Crystal  Space group  Case  Theory  Remark  Result  measured
MoWOF₈  Cm, monoclinic  -  HISS  -  largest spin moment on one atom 1.094 μB  -
SrNi  P6₃/mmc, hexagonal  in the BaNi lattice  HSE03  -  largest spin moment on one atom 0.943 μB  -
TiVBr6  P-31m  -  HISS  -  largest spin moment on one atom 2.519 μB  -
CoFBr  P2₁/m, monoclinic  in the CoFCl lattice  DFT (r2SCAN)  -  largest spin moment on one atom 2.604 μB  -
Mn₃HgTe₄  P1, triclinic  uniaxial strain ε = -1.5% along [010]  hybrid DFT (HSE06)  -  largest spin moment on one atom 4.479 μB  -
CaFeOS  P2₁, monoclinic  -2.4% equibiaxial strain in (100)  DFT (LDA)  -  largest spin moment on one atom 3.337 μB  -
TiWS₂Te₂  P6̄m2, hexagonal  -  rVV10  -  largest spin moment on one atom 0.182 μB  -
CoSnCl5F  P1  at 1 GPa  hybrid DFT (HSE06)  -  largest spin moment on one atom 2.689 μB  -
SrMoF₆  P312, trigonal  +1.6% equibiaxial strain in (112̄0)  N12-SX  -  largest spin moment on one atom 1.722 μB  -
NaTbO₂  I4₁/amd, tetragonal  -0.5% equibiaxial strain in (001)  HISS  -  largest spin moment on one atom 5.908 μB; energy relative to the unstrained cell 0.548 meV/atom; mean in-plane stress, positive in tension -1.257 GPa  -
CaReF₆  R3̄, rhombohedral  +1% equibiaxial strain in (112̄0)  HSEsol  -  largest spin moment on one atom 1.775 μB  -
FeF₄  Cmmm, orthorhombic  under uniaxial strain of +1.5% in the [100] direction, other dimensions fixed  LC-ωPBE  not the ground state  largest spin moment on one atom 3.247 μB  -
Mg₂NiO₃  Immm, orthorhombic  -  DFT (LDA)  -  largest spin moment on one atom 1.379 μB  -
Lu₃MoO₆  R3̄, rhombohedral  in the Y₃MoO₆ lattice  hybrid DFT (HSE06)  -  largest spin moment on one atom 2.530 μB  -
BaMoPO₆  P312, trigonal  -  rMS-RPBEl  not the ground state  largest spin moment on one atom 0.833 μB  -
CrGaNb₂O₈  C2/m, monoclinic  -  PBEsol+U  -  largest spin moment on one atom 2.977 μB  -
VZnSe₂  P4̄m2, tetragonal  in the VMnSe₂ lattice  HSE06+D3(BJ)  -  largest spin moment on one atom 2.457 μB  -
RbFeF₆  R3̄m, rhombohedral  in the RbRuF₆ lattice  r2SCAN+SOC  -  largest spin moment on one atom 2.483 μB; largest orbital moment on one atom, in size 0.002 μB  -
BaMnWO6  P312  +2% uniaxial strain along [11-20]  HSEsol  -  largest spin moment on one atom 2.954 μB  -
CdMn₂SnO₆  R3, rhombohedral  -  DFT (r2SCAN)  -  largest spin moment on one atom 4.128 μB  -
GdAsO₄  I4₁/amd, tetragonal  -  SOGGA11  -  largest spin moment on one atom 6.783 μB  -
O  P4₂/mnm, tetragonal  -  DFT (LDA)  -  largest spin moment on one atom 0.973 μB  -
GeCu₂O₄  Fddd, orthorhombic  +2% equibiaxial strain in (110)  PBEsol+SOC  -  largest spin moment on one atom 0.542 μB; largest orbital moment on one atom, in size 0.035 μB  unstrained GeCu2O4 (I41/amd): ordered moment 0.89 μB (for Cu, 2 K, neutron powder diffraction)
CoPtF₆  R3̄, rhombohedral  -1.6% equibiaxial strain in (101̄0)  DFT (PBEsol)  -  largest spin moment on one atom 2.582 μB; energy relative to the unstrained cell 1.682 meV/atom; mean in-plane stress, positive in tension -1.350 GPa  -